First-principles data

When alpha-magnesium bismuthide is calculated with PBE (remark: doubtful), the arithmetic mean of the Voigt and Reuss shear moduli is 13.10 GPa, the Young's modulus (Voigt–Reuss–Hill average) is 35.12 GPa, the C11 is 59.72 GPa, the C12 is 32.59 GPa, the C13 is 19.85 GPa and the C33 is 67.73 GPa. In experiments on it, the shear modulus is 13.4 GPa (resonant ultrasound spectroscopy) and the Young's modulus is 36 GPa (by resonant ultrasound spectroscopy).